First-principles data

When ordered Mg0.25Cd0.25Zn0.5S (Pm, No. 6) (+3% biaxial strain in the (001) plane) is calculated with DFT (PBE), the lattice parameter a is 5.781 angstrom, the lattice constant b is 4.087 angstrom, the c lattice constant is 7.815 angstrom, the ρ_calc is 3.559 g cm⁻³, the mean distance to the closest neighbouring atom is 2.411 angstrom and the shortest Cd–neighbor distance in the first coordination shell is 2.571 angstrom.
We ran DFT (PBE) on Cu2OSe (P-6m2, No. 187) (at 6 GPa) and found that its lattice parameter a is 3.755 angstrom, its c lattice constant is 14.82 angstrom, its ρ_calc is 6.112 g cm⁻³, its mean distance to the closest neighbouring atom is 2.022 angstrom and its mean first-shell distance at the O site is 2.105 angstrom.
When ZrTaCN (P4/mmm) (-0.8% uniaxial strain along [001]) is calculated with r2SCAN meta-GGA, the lattice parameter a is 3.192 angstrom, the c lattice constant is 4.539 angstrom, the ρ_calc is 10.71 g cm⁻³, the mean distance to the closest neighbouring atom is 2.257 angstrom, the shortest C–neighbor distance in the first coordination shell is 2.257 angstrom and the maximum first-shell bond length around carbon is 2.269 angstrom.
We ran DFT (PBE) on MnS (R-3m) (-0.75% biaxial strain in the (0001) plane) and found that its lattice parameter a is 3.612 angstrom, its c lattice constant is 8.885 angstrom, its ρ_calc is 4.316 g cm⁻³, its mean distance to the closest neighbouring atom is 2.558 angstrom, its shortest Mn–neighbor distance in the first coordination shell is 2.558 angstrom and its maximum first-shell bond length around manganese is 2.558 angstrom. In experiments on unstrained MnS (cubic, Fm-3m), the density is 3.99 g/cm³ (theoretical density).
When Na4CoPd (Fmmm, No. 69) is calculated with DFT (PBE), the lattice parameter a is 4.472 angstrom, the lattice constant b is 10.54 angstrom and the c lattice constant is 23.25 angstrom.
We ran DFT (PBEsol) on ferruccite (sodium fluoborate) (Cmcm, No. 63) (+1% biaxial strain in the (100) plane) and found that its lattice parameter a is 6.814 angstrom, its lattice constant b is 6.233 angstrom, its c lattice constant is 6.918 angstrom, its ρ_calc is 2.482 g cm⁻³, its mean distance to the closest neighbouring atom is 1.561 angstrom and its shortest F–neighbor distance in the first coordination shell is 1.405 angstrom. In the lab, NaBF4 (Cmcm) shows a = 6.837, b = 6.262, c = 6.792 Å (diffraction, on the paper's own axes). In the lab, unstrained NaBF4 (Cmcm) shows a density of 2.47 g/cm³ (293.15 K).
When PdPtTe2 (P-3m1, No. 164) (+1.2% uniaxial strain along [1-100]) is calculated with DFT (PBEsol), the lattice parameter a is 4.204 angstrom, the c lattice constant is 5.591 angstrom, the ρ_calc is 10.91 g cm⁻³, the mean distance to the closest neighbouring atom is 2.769 angstrom, the shortest Pt–neighbor distance in the first coordination shell is 2.760 angstrom and the maximum first-shell bond length around platinum is 2.796 angstrom.
When ordered Ba0.5Ca0.5NbO3 (P4/mmm, No. 123) is calculated with r2SCAN meta-GGA, the lattice parameter a is 4.052 angstrom, the c lattice constant is 8.074 angstrom, the ρ_calc is 5.752 g cm⁻³, the mean distance to the closest neighbouring atom is 2.175 angstrom, the shortest O–neighbor distance in the first coordination shell is 1.971 angstrom and the maximum first-shell bond length around oxygen is 2.066 angstrom.
When W6C5 (C2/m, No. 12) is calculated with r2SCAN meta-GGA, the lattice parameter a is 5.292 angstrom, the lattice constant b is 9.181 angstrom, the c lattice constant is 5.271 angstrom, the ρ_calc is 15.99 g cm⁻³, the mean distance to the closest neighbouring atom is 2.149 angstrom and the interaxial angle β in the conventional cell is 109.4 degrees.
We ran DFT-LDA on ordered Ta0.5Nb0.5C (R-3m, No. 166) and found that its lattice parameter a is 3.130 angstrom, its c lattice constant is 15.35 angstrom, its ρ_calc is 11.40 g cm⁻³, its mean distance to the closest neighbouring atom is 2.209 angstrom, its shortest Ta–neighbor distance in the first coordination shell is 2.205 angstrom and its maximum first-shell bond length around tantalum is 2.205 angstrom.
We ran DFT (PBE) on MnCoNi6 (P4/mmm, No. 123) and found that its lattice parameter a is 3.544 angstrom, its c lattice constant is 7.119 angstrom, its ρ_calc is 8.654 g cm⁻³, its mean distance to the closest neighbouring atom is 2.487 angstrom, its shortest Ni–neighbor distance in the first coordination shell is 2.481 angstrom and its maximum first-shell bond length around nickel is 2.542 angstrom.
We ran DFT (PBEsol) on BaPb2Zr3O9 (Amm2, No. 38) and found that its lattice parameter a is 12.45 angstrom, its lattice constant b is 5.881 angstrom, its c lattice constant is 5.968 angstrom, its ρ_calc is 7.370 g cm⁻³, its mean distance to the closest neighbouring atom is 2.141 angstrom and its shortest Pb–neighbor distance in the first coordination shell is 2.354 angstrom.
When NaFeO2 (sodium ferrite) (C2/m, No. 12) (+1.6% biaxial strain in the (100) plane) is calculated with DFT (PBE), the lattice parameter a is 5.334 angstrom, the lattice constant b is 3.073 angstrom, the c lattice constant is 5.757 angstrom, the ρ_calc is 4.132 g cm⁻³, the mean distance to the closest neighbouring atom is 2.152 angstrom and the shortest Na–neighbor distance in the first coordination shell is 2.401 angstrom. Experiment gives unstrained NaFeO2 (phase not stated) a density of 4.05 g/cm³.
We ran DFT (PBE) on Mg8Sc2Fe (P4/mmm, No. 123) and found that its lattice parameter a is 4.594 angstrom and its c lattice constant is 11.61 angstrom.
When La2MnAlO6 (P4/mmm, No. 123) (at 8 GPa) is calculated with DFT (PBE), the lattice parameter a is 3.814 angstrom, the c lattice constant is 7.569 angstrom, the ρ_calc is 6.872 g cm⁻³, the mean distance to the closest neighbouring atom is 2.046 angstrom, the shortest Al–neighbor distance in the first coordination shell is 1.852 angstrom and the maximum first-shell bond length around aluminum is 1.907 angstrom.
When ordered Sn0.2Si0.8C (R3m, No. 160) is calculated with DFT (PBE), the lattice parameter a is 3.193 angstrom, the c lattice constant is 39.43 angstrom, the ρ_calc is 4.165 g cm⁻³ and the mean distance to the closest neighbouring atom is 1.912 angstrom.
We ran DFT (PBEsol) on Mg4PbSiO8 (F-43m, No. 216) (+1% biaxial strain in the (111) plane) and found that its lattice parameter a is 8.483 angstrom, its ρ_calc is 5.011 g cm⁻³, its mean distance to the closest neighbouring atom is 1.900 angstrom, its shortest Mg–neighbor distance in the first coordination shell is 2.000 angstrom, its maximum first-shell bond length around magnesium is 2.213 angstrom and its strain perpendicular to the (111) plane is -0.727 %.
When ordered SnSi2.5Ge2.5C (R3m, No. 160) (-2% uniaxial strain along [0001]) is calculated with DFT (PBE), the lattice parameter a is 3.861 angstrom, the c lattice constant is 65.54 angstrom, the ρ_calc is 4.503 g cm⁻³, the mean distance to the closest neighbouring atom is 2.268 angstrom, the shortest Si–neighbor distance in the first coordination shell is 1.896 angstrom and the maximum first-shell bond length around silicon is 2.390 angstrom.
We ran DFT (PBE) on ordered Sn0.2Si0.3Ge0.5 (R3m, No. 160) and found that its lattice parameter a is 4.129 angstrom, its c lattice constant is 50.78 angstrom, its ρ_calc is 4.551 g cm⁻³, its mean distance to the closest neighbouring atom is 2.485 angstrom, its shortest Si–neighbor distance in the first coordination shell is 2.413 angstrom and its maximum first-shell bond length around silicon is 2.499 angstrom.
We ran r2SCAN meta-GGA on ordered Zr0.5Ti0.5O2 (Pmmn, No. 59) and found that its lattice parameter a is 3.469 angstrom, its lattice constant b is 3.512 angstrom, its c lattice constant is 10.42 angstrom, its ρ_calc is 5.314 g cm⁻³ and its mean distance to the closest neighbouring atom is 1.980 angstrom. Experiment gives Zr0.5Ti0.5O2 (orthorhombic, Pbcn) a density of 5.15 g/cm³ (theoretical density from unit cell).
When Ni4In7Sb (R3m, No. 160) (+2.4% biaxial strain in the (0001) plane) is calculated with DFT (PBE), the lattice parameter a is 4.506 angstrom, the c lattice constant is 42.58 angstrom, the ρ_calc is 7.721 g cm⁻³, the mean distance to the closest neighbouring atom is 2.668 angstrom, the shortest Sb–neighbor distance in the first coordination shell is 2.612 angstrom and the maximum first-shell bond length around antimony is 2.726 angstrom.
We ran DFT (PBEsol) on BaCd2O3 (Cmmm, No. 65) (at 2 GPa) and found that its lattice parameter a is 4.482 angstrom, its lattice constant b is 12.78 angstrom, its c lattice constant is 3.565 angstrom, its ρ_calc is 6.672 g cm⁻³, its mean distance to the closest neighbouring atom is 2.246 angstrom and its mean first-shell distance at the O site is 2.193 angstrom.
We ran DFT (PBEsol) on YMo4N5 (P4/mmm, No. 123) (+1.5% uniaxial strain along [001]) and found that its lattice parameter a is 7.282 angstrom, its c lattice constant is 3.322 angstrom, its ρ_calc is 5.115 g cm⁻³, its mean distance to the closest neighbouring atom is 1.936 angstrom, its shortest Mo–neighbor distance in the first coordination shell is 1.888 angstrom and its maximum first-shell bond length around molybdenum is 1.940 angstrom.
When ZnSnN2 (zinc tin nitride) (P3m1, No. 156) is calculated with DFT (PBEsol), the lattice parameter a is 3.381 angstrom, the c lattice constant is 5.463 angstrom, the ρ_calc is 6.511 g cm⁻³ and the mean distance to the closest neighbouring atom is 2.039 angstrom.